{"compound": "tetragonal La4FeRu3Si4", "space_group": "I-42m", "method": "DFT (PBE)", "DOS within ~0.4 eV of E_F [states/eV per atom]": 0.705}
{"compound": "rhombohedral Pb4C3Ge", "space_group": "R3m", "method": "r²SCAN+rVV10", "average volume per atom [Å³ per atom]": 21}
{"compound": "rhombohedral KSbO2", "space_group": "R-3m", "method": "MACE-MPA-0 (machine-learned potential)", "incompressibility [GPa]": 71}
{"compound": "wurtzite aluminum antimonide", "space_group": "P63mc", "experiment": "AlSb (F-43m): volume 28.86 Å³/atom (diffraction)", "method": "WC", "average volume per atom [Å³ per atom]": 30}
{"compound": "Pb5SSeTe3", "space_group": "I4mm", "method": "PET-OMAD-S (machine-learned potential)", "average volume per atom [Å³ per atom]": 31}
{"compound": "tetragonal In5P3As2", "space_group": "I-4m2", "method": "DFT (PBE)", "incompressibility [GPa]": 54}
{"compound": "orthorhombic GaNbO4 (gallium niobate)", "space_group": "Cmmm", "method": "DFT (PBEsol)", "CBM effective mass [m0]": 0.59}
{"compound": "PbSe (lead selenide)", "system": "nanosheet, uniaxially strained in-plane by -1%, normal to a shortest lattice vector", "method": "DFT (PBEsol)", "lowest optical-branch frequency at the BZ center (negative for an imaginary mode) [cm-1]": 36.21}
{"compound": "monoclinic LaYCo4P4", "space_group": "C2/m", "system": "FM", "method": "LDA (VWN)", "calculated band gap [eV]": 0.0}
{"compound": "rhombohedral Ge4S7Se", "space_group": "R3m", "system": "fixed Sn4S7Se cell", "method": "RPBE", "calculated minimum direct energy gap [eV]": 0.402}
{"compound": "γ-indium monoselenide", "space_group": "R3m", "system": "under biaxial strain of +0.5% in the (0001) plane", "experiment": "unstrained InSe (rhombohedral, R3m): a = 4 Å (X-ray diffraction), density 5.53 g/cm³", "method": "PBE+D3(BJ)", "cell parameter a [Å]": 4.059, "length of lattice vector c [Å]": 24.82, "D_calc [g/cm³]": 5.454, "mean nearest-neighbor separation [Å]": 2.667, "shortest In nearest-neighbour distance [Å]": 2.666, "maximum first-shell bond length around indium [Å]": 2.795}
{"compound": "rhombohedral Co3Pd2Ni2", "space_group": "R3m", "system": "under biaxial strain of -0.8% in the (0001) plane", "method": "DFT (PBE)", "cell parameter a [Å]": 2.595, "length of lattice vector c [Å]": 44.10, "D_calc [g/cm³]": 9.823, "mean nearest-neighbor separation [Å]": 2.521, "shortest Pd nearest-neighbour distance [Å]": 2.595, "maximum first-shell bond length around palladium [Å]": 2.669}
{"compound": "antifluorite magnesium stannide", "experiment": "formation enthalpy -74 kJ/mol (fluorite type, from Mg and grey Sn)", "method": "PW91", "formation enthalpy [eV per atom]": -0.2}
{"compound": "tetragonal Sr2BiAsO6", "space_group": "I4/m", "system": "under biaxial strain of -4.5% in the (001) plane", "method": "PET-OMat-S+D3(BJ) (machine-learned potential)", "total energy per atom referenced to zero strain [meV atom⁻¹]": 45.29, "average of the two in-plane principal stresses (tension taken as positive) [GPa]": -12.41}
{"compound": "tetragonal Co2Ir", "space_group": "I4/mmm", "system": "fixed Co2Cu cell", "method": "DFT (PBE)", "Fermi velocity averaged over the Fermi surface [10⁵ m/s]": 3.374, "spin polarisation of the electronic states near the Fermi level [%]": -3.16, "maximum site-projected spin moment [μB]": 1.271, "polarization-averaged intraband plasma energy [eV]": 6.878, "in-plane Drude plasma frequency [eV]": 7.067, "c-axis unscreened plasma energy [eV]": 6.482}
{"compound": "orthorhombic OsSnO", "space_group": "Pmn21", "method": "DFT (PBEsol)", "maximum first-shell bond length around oxygen [Å]": 2.221}